Computed values

A (112̄0) slab of NiAs-type IrSn in P6₃/mmc (8.1 Å thick) was studied in GGA-PBEsol, where its work function equals 4.74 eV.

Within PBE+D3(BJ), I substituting for S (next to 3 Re) in SnReS4 in P-6m2 (1 in 16) is found to have a ΔE_sub of 1.19 eV.

Within DFT-LDA, an Ag substitutional on Cd (3-fold site) in Cd4 K1 P3 in R3̄m (doped with 25% silver and biaxially strained by -3% in the (0001) plane) is found to have a calculated occupied-unoccupied gap of 0.000 eV.

Within r²SCAN+D3(BJ), an atomically thin sheet of 3R-TaS₂ (1 monolayer) is found to have a cleaving energy of 0.44 J m-2.

A (112̄0) slab of ordered Mg₂Si₀.₅Ge₀.₅ in R3̄m (9.0 Å thick) was studied in GGA-PBEsol, where its valence band maximum below the vacuum level equals 3.87 eV.

A neutral Ru-on-Al antisite in RuAl2 in I4/mmm (27-atom cell, Al-rich) was studied in MACE-MPA-0+D3(BJ) (machine-learned potential), where its formation energy equals 3.91 eV.

An As substitutional on Te in ordered Zn₀.₅Hg₀.₅S₀.₅Te₀.₅ in Pmm2 (1 out of 8) was studied in r²SCAN, where its ΔE_sub equals 0.89 eV.

Within GGA-PBEsol, a (010) slab of Ge2 Ni1 Pd1 in Pmc2₁ (18.0 Å thick) is found to have a mean nearest-neighbor separation of 2.396 angstrom, a separation of the film's two opposite outermost atomic planes of 16.77 angstrom and a separation of the closest pair of atoms of 2.349 angstrom.

A (112̄0) slab of ordered Ga₀.₇₅Al₀.₂₅As in P3m1 (8.0 Å thick) was studied in GGA-PBEsol, where its valence band maximum below the vacuum level equals 5.30 eV.

A (112̄0) slab of In1 N3 Sc1 Y1 in P3m1 (8.4 Å thick) was studied in PET-OMAD-S (machine-learned potential), where its surface formation energy equals 2.15 J m-2.

Within r²SCAN+D3(BJ), a (0001) slab of Te in P3₁21 (8.0 Å thick) is found to have a work function of 4.67 eV. Experimentally, Te (hexagonal, P3121) has a work function of 4.95 eV.

2H-WSe₂ in P6₃/mmc (at a (0001) biaxial strain of +0.5%) was studied in GFN1-xTB (tight binding) (remark: doubtful: it relaxed to a cell whose proportions differ from the given one's by over 8%), where its calculated largest gap near EF equals 1.355 eV and its calculated occupied-unoccupied gap equals 1.355 eV. Experiment gives unstrained WSe2 (2H, P63/mmc) a band gap of 1.2 eV.

Mo1 Re1 S2 Se2 in C2/m was studied in PBE+D3(BJ), where its lattice parameter along the a axis equals 25.44 angstrom, its lattice constant b equals 3.171 angstrom, its c-axis lattice parameter equals 5.523 angstrom and its β (conventional cell) equals 102.4 degrees.

A Cl substitutional on C (next to 2 Nb and 4 Ta) in C1 Nb1 Ta1 in P2/m (+1% biaxial strain in the (001) plane ({10-10} of the parent hexagonal lattice), 25% Cl doping) was studied in GGA-PBEsol, where its density of states N(E) averaged over approximately EF ± 0.4 eV equals 0.492 states/eV per atom.

The (010) surface of SrSO3 in P21/m (13.1 Å film) was studied in vdW-DF2, where its surface formation energy equals 0.77 J m-2.

A (100) slab of ordered ZnS₀.₄Se₀.₄Te₀.₂ in Imm2 (8.0 Å thick) was studied in GGA-PBEsol, where its surface formation energy equals 0.39 J m-2.